DFT results

[HSE06+D3(BJ)] Sn4S6TeSe (space group No. 156): theoretical energy band gap = 1.42 eV
[GGA-PBEsol] Pb5S4Te (space group R-3m): theoretical energy band gap = 0.30 eV
[PBEsol+DMFT] LiNi2As2 (space group Fmmm): theoretical energy band gap = 0.00 eV
[HSE] Sb3Al2N5 (space group I-4m2): theoretical energy band gap = 0.00 eV
[r2SCAN0] Ga2Al2N3As (space group No. 35): theoretical energy band gap = 1.05 eV
[r²SCAN] RbAlPH (space group No. 186), +1.5% equibiaxial strain in (0001): theoretical energy band gap = 2.49 eV
[GGA-PBEsol] MgCd3SeTe3 (space group No. 160), shear strain of +2.4% between the [11-20] and [0001] directions: theoretical energy band gap = 0.76 eV
[LDA] ZrTi2O6 (space group No. 8): theoretical energy band gap = 2.94 eV
[TASK] MgZnHg2S4 (space group No. 121), fixed MgCdHg2S4 cell: theoretical energy band gap = 1.84 eV
[WC] CaZn2P2 (space group P-3m1), -3% biaxial strain in the (0001) plane: theoretical energy band gap = 0.71 eV
[GGA-PBEsol] CsScS2 (space group No. 194), under uniaxial strain of -4.5% in the [1-100] direction: theoretical energy band gap = 1.19 eV
[HSE] LiCd2GaS4 (space group I-42m), -3% biaxial strain in the (001) plane: theoretical energy band gap = 3.00 eV
[mBEEF] 2H-SiC (space group No. 186), shear strain of +4.5% between the [11-20] and [1-100] directions: theoretical energy band gap = 2.64 eV; vs experiment: unstrained SiC (2H, P63mc): band gap 3.3 eV
[HSE] CrVO4-type GaPO4, fixed AlPO4 cell: theoretical energy band gap = 5.72 eV; vs experiment: unstrained GaPO4 (P3121): band gap 7.1 eV
[HSE] Ag2NbAsO6 (space group No. 2): theoretical energy band gap = 3.35 eV
[M08-HX] InGa2AlAs4 (space group No. 160): theoretical energy band gap = 3.55 eV
[r²SCAN] SrMgZnGa2 (space group No. 119), +1.5% equibiaxial strain in (110): theoretical energy band gap = 0.00 eV
[HSE] In3GaTeS3 (space group No. 6), +1.5% equibiaxial strain in (001): theoretical energy band gap = 1.90 eV
[HSE12] VPd (space group No. 51), ε = +1.5% along [100], all other strain components zero: theoretical energy band gap = 0.00 eV
[r²SCAN] Y3Zr (space group No. 221): theoretical energy band gap = 0.00 eV
[HSE] TiMo3 (space group Immm): theoretical energy band gap = 0.00 eV
[r2SCAN-L] HfAuCu4 (space group No. 216): theoretical energy band gap = 0.00 eV
[M08-HX] VRuBi (space group F-43m): theoretical energy band gap = 3.30 eV
[PBEsol+SOC] Eu2O2Se (space group No. 164), ε = -3% along [11-20], all other strain components zero: theoretical energy band gap = 0.00 eV